Computed values

According to BEEF-vdW, Pt3AuCd4 intermetallic in P4/mmm (in the Pt3AuZn4 lattice) has a density of states within about 0.2 eV of the Fermi level of 0.229 states/eV per atom.
At the PET-OMAD-S+D3(BJ) (machine-learned potential) level, Al5GaP5As in P1 shows an energy of formation of -0.46 eV/atom.
According to GGA-PBEsol, CuMoFe2Pt4 in P4/mmm (-0.75% biaxial strain in the (001) plane) has a density of states within about 0.2 eV of the Fermi level of 0.649 states/eV per atom, a spin polarisation near the Fermi level of -10.07 % and a largest spin moment on one atom of 2.908 μB.
At the r²SCAN level, V2Se3 (vanadium selenide) in R-3c (remark: not the ground state; doubtful) shows a volume of 18.5 Å³/atom.
At the SevenNet-0 (machine-learned potential) level, Be3HgZn3Se7 (beryllium mercury zinc selenide) in R3m shows a bulk modulus of 65 GPa.
At the HSE level, C6H18Cr2N12 in R-3 shows a mean electron mass of 3.05 m_e.
At the HSE level, BaSbO3 in C2/m (+0.75% uniaxial strain along [001]) shows a longest distance from Sb to its first shell of neighbours of 2.250 Å and a mean transverse strain of -0.222 %.
At the HSE level, Pb2ScBiO6 (lead scandium bismuth oxide) in R-3 shows a lattice constant a of 5.852 Å, a lattice constant c of 14.25 Å, a density of 9.007 g/cm³, a mean distance to the nearest neighbour of 2.184 Å, a shortest distance from Sc to its first shell of neighbours of 2.112 Å and a longest distance from Sc to its first shell of neighbours of 2.112 Å.
At the r²SCAN level, Sc5Rh4Pd in P4/mmm shows a volume of 16.9 Å³/atom.
According to HSE, Ag2HgSiS3Se in Cm has a theoretical band gap of 1.41 eV.
According to EAM (force field), Cu4Ag5 intermetallic in I4/mmm has a bulk modulus of 118 GPa.
At the SevenNet-l3i5 (machine-learned potential) level, Pt3Se2 (platinum selenide) in R32 shows a volume of 19.0 Å³/atom.
At the HSE06+D3(BJ) level, C13H17I2N5O2Pt in P-1 shows a theoretical band gap of 2.88 eV.
According to r²SCAN, La3Y2ScO9 (lanthanum yttrium scandium oxide) in P3m1 (remark: doubtful) has a hole mass (harmonic mean over directions) of 6.190 m_e.
According to HLE17, MoMn3 intermetallic in Cmcm (remark: doubtful) has a net moment of 1.93 μB/atom.
At the PET-MAD-S 1.6 (machine-learned potential) level, ZrNbIr10 intermetallic in C2/m shows an energy of formation of -0.42 eV/atom.
At the GGA-PBEsol level, V4CdO10 (vanadium cadmium oxide) in Amm2 shows a density of states within about 0.4 eV of the Fermi level of 0.244 states/eV per atom, a spin polarisation near the Fermi level of 83.10 % and a largest spin moment on one atom of 0.546 μB.
According to GGA-PBEsol, LiIr2AgO6 (lithium iridium silver oxide) in R3 has a theoretical band gap of 0.00 eV.
According to OFR2, TiNbZn4 intermetallic in F-43m (-4.5% biaxial strain parallel to (001), zero out-of-plane strain) has a density of states within about 0.2 eV of the Fermi level of 0.979 states/eV per atom.
At the MACE-MPA-0 (machine-learned potential) level, anti-Ruddlesden-Popper Sr4Sb2O in I4/mmm shows a bulk modulus of 41 GPa.
According to r²SCAN, CdGa2SiAs4 in I-42m has a mean electron mass of 0.06 m_e.
At the PET-OMAD-S (machine-learned potential) level, cubic CsPbBr3 in Pm-3m (-3% uniaxial strain parallel to [001]) shows a volume of 39.5 Å³/atom. When unstrained CsPbBr3 (Pm-3m) is measured, the volume is 40.45 Å³/atom (diffraction).
According to HSE06+BSE, zinc-blende MgSe in F-43m (-1.5% biaxial strain in the (001) plane) has a median energy of the optical transitions of 5.331 eV.
According to rigid-ion Morse (force field), Zn2MnO3 (zinc manganese oxide) in P-3m1 has an elastic constant C44 of 95.27 GPa, a Poisson's ratio (Hill average) of 0.256, a longitudinal speed of sound in a polycrystal of 6.627 km/s, a transverse speed of sound in a polycrystal of 3.797 km/s and an elastic Debye temperature of 590.2 K.
At the HSE level, NaCl-type UBi shows a net moment of 1.49 μB/atom.
According to GGA-PBEsol, CsRbWO4 (cesium rubidium tungsten oxide) in I-4 has an elastic constant C33 of 16.70 GPa, an elastic constant C44 of 1.55 GPa, a Poisson's ratio (Hill average) of 0.429, a longitudinal speed of sound in a polycrystal of 2.328 km/s, a transverse speed of sound in a polycrystal of 0.821 km/s and an elastic Debye temperature of 89.01 K.
According to HSE06+D3, cyclohexasulfur (S) (remark: without LO-TO splitting) has a top optical phonon of 498 cm-1. Experimentally, S (R-3) has a highest zone-centre phonon of 471 cm⁻¹ (183 K, Raman).
According to r²SCAN, In5GaAs2Sb4 in Pm (+0.5% uniaxial strain parallel to [010]) has a longest distance from Sb to its first shell of neighbours of 3.125 Å and a mean transverse strain of -0.169 %.
At the GGA-PBEsol level, Ag4Sn intermetallic in C2/m (biaxial ε∥ = +1.2%, (100) plane) shows an energy relative to the unstrained cell of 1.444 meV/atom and a mean in-plane stress, positive in tension of 1.003 GPa.
According to rev-vdW-DF2, K2O in P42/mnm has a theoretical smallest direct gap of 0.558 eV.
According to GFN1-xTB (tight binding), ordered Hf0.25Ti0.75Se2 in C2/m (biaxial ε∥ = +0.75%, (001) plane) (remark: doubtful: it relaxed to a cell whose proportions differ from the given one's by over 8%) has a volume of 20.6 Å³/atom.
At the SevenNet-l3i5 (machine-learned potential) level, TaNbWMo intermetallic in F-43m (+2.25% uniaxial strain parallel to [001]) shows an energy relative to the unstrained cell of 3.606 meV/atom and a uniaxial stress, positive in tension of 2.966 GPa.